{"compound": "CoCuZnGa₂", "space_group": "P3m1", "method": "r2SCAN meta-GGA", "density [g/cm^3]": 7.86, "cohesive energy E_c [eV per atom]": 3.27, "Fermi-level density of states [per eV per atom]": 0.45}
{"compound": "Ga₂In₂As₃P deformed to −1.2% strain", "method": "DFT (PBEsol)", "mixing enthalpy ΔH_mix relative to the binaries [meV/atom]": 36.4}
{"compound": "NbFeSb half-Heusler(110) surface", "system": "no spin", "method": "r2SCAN+rVV10", "surface formation energy [J m⁻²]": 2.4}
{"compound": "GeI₂", "space_group": "R3̄m", "method": "HSE06 hybrid DFT", "calculated band gap [eV]": 2.6, "expt.": "GeI2 (P-3m1): band gap = 2.59 eV (optical measurement)"}
{"compound": "ZrZnPN", "space_group": "P3m1", "method": "HSE06+D3", "average volume per atom [Å3/atom]": 15}
{"compound": "rock-salt ThAs", "method": "DFT (PBE)", "average volume per atom [Å3/atom]": 27, "expt.": "volume = 26.62 Å³/atom (diffraction)"}
{"compound": "TiOCl2", "space_group": "C2/m", "method": "r2SCAN+rVV10", "density [g/cm^3]": 2.93, "cohesive energy E_c [eV per atom]": 5.05, "expt.": "TiOCl2 (cubic): density = 2.44 g/cm³ (X-ray diffraction)"}
{"compound": "NaCl-type CeO", "method": "DFT (PBE)", "average volume per atom [Å3/atom]": 16}